crystal & symmetry & case & theory & ΔE_f [eV/atom] & measured \\
\hline
CsKPd & P63/mmc & - & DFT (r2SCAN) & 0.09 & - \\
hexagonal TiMnB4 & P6/mmm, No. 191 & - & DFT (r2SCAN) & -0.72 & - \\
SrTh2O4(O2) & P63/mmc & - & DFT (r2SCAN) & -3.31 & - \\
tetragonal trizinc diarsenide (Zn3As2) & P-4m2, No. 115 & no spin & hybrid DFT (HSE06) & -0.18 & Zn3As2 (I41/acd): formation enthalpy = -136.4 kJ/mol (emf of a molten-salt cell) \\
Rb2KHoF6 & P21/c & - & r2SCAN+rVV10 & -3.63 & - \\
hexagonal Zr14Nb2Fe3 & P6/mmm, No. 191 & - & DFT (r2SCAN) & -0.02 & - \\
tetragonal KRh2AsTe & P4/nmm, No. 129 & - & DFT (r2SCAN) & -0.61 & - \\
matlockite-type SrClF & P4/nmm & - & DFT (r2SCAN) & -3.61 & - \\
VCoP & Pnma & - & DFT (PBE) & -0.85 & - \\
Sr2CmTaO6 & R3 & - & DFT (r2SCAN) & -3.33 & - \\
rhombohedral TiSn(BO3)2 & R-3, No. 148 & - & DFT (r2SCAN) & -2.50 & - \\
hexagonal LiBaSb & P6_3/mmc, No. 194 & - & hybrid DFT (HSE06) & -1.11 & - \\
orthorhombic NaGaBr2Cl2 & Cmcm, No. 63 & - & r2SCAN+rVV10 & -1.43 & - \\
rhombohedral Na4CuP2 & R-3m, No. 166 & - & DFT (r2SCAN) & -0.38 & - \\
olivine iron(III) phosphate & Pnma, No. 62 & - & r2SCAN+U & -2.19 & formation enthalpy = -299.6 kcal/mol (heterosite) \\
tetragonal LiFe2Ga & I4/mmm, No. 139 & - & DFT (r2SCAN) & -0.01 & - \\
CrTiF6 & Imma & - & r2SCAN+U & -3.34 & - \\
orthorhombic TmZn3 & Pnma, No. 62 & - & DFT (r2SCAN) & -0.41 & - \\
monoclinic KCr2O4 & P2/m, No. 10 & - & DFT (r2SCAN) & -2.23 & - \\
tetragonal silver hexafluorotantalate (AgTaF6) & P4_2/mcm, No. 132 & - & DFT (r2SCAN) & -2.97 & - \\
Be2CoO3 & Cmc21 & - & DFT (r2SCAN) & -2.32 & - \\
spinel cobalt rhodium oxide & - & - & DFT (PBE) & -0.71 & - \\
rhombohedral K2CaY2Se5 & R3m, No. 160 & - & r2SCAN+rVV10 & -2.07 & - \\
orthorhombic CrPS & Pmn2_1, No. 31 & - & DFT (r2SCAN) & -0.66 & - \\